Calculated properties

BeCd2HgSe4 (Pmm2); DFT (LDA); volume 24 A^3/atom
HfTi3O8 (C222), +1.5% uniaxial strain along [100]; DFT-HSE06; calculated lowest direct bandgap 3.721 eV
tetragonal Fe2PtNi9 (#123), -2% uniaxial strain along [100]; DFT (LDA); magnetization M 0.9 μB/atom
cubic Eu3Fe6Ga2 (#229); PBE+U; calculated gap between occupied and unoccupied bands at the sampled k-points (may overestimate the band gap, reported as 0 below 0.1 eV) 0.00 eV
KCr3O8 (C2/m), spins alternating (010) planes; LDA+U; magnetization M 0.0 μB/atom
InGaTe2 (R3m); PET-OMAD-S+D3(BJ) (machine-learned potential); E_form -0.2 eV/atom
tetragonal Sc4Cr6RuGe6 (#107); DFT-PBE; largest local magnetic moment (spin contribution) 2.410 μ_B
Sn2Si (Imm2); DFT-PBE; volume 31 A^3/atom
InTe (P63/mmc); PBEsol+D3(BJ); volume 33 A^3/atom [lab value: InTe (Fm-3m): volume 29.22 Å³/atom (diffraction)]
rhombohedral InAlO3 (#155); DFT (LDA); incompressibility 216 GPa
orthorhombic Ga3PAs2 (#44), -2.25% uniaxial strain along [001]; DFT-PBE; calculated band gap Eg 0.6 eV
NaCu7O4 (C2/m); PBE+D3(BJ) (remark: doubtful); orientationally averaged effective hole mass (harmonic average) 0.968 m_e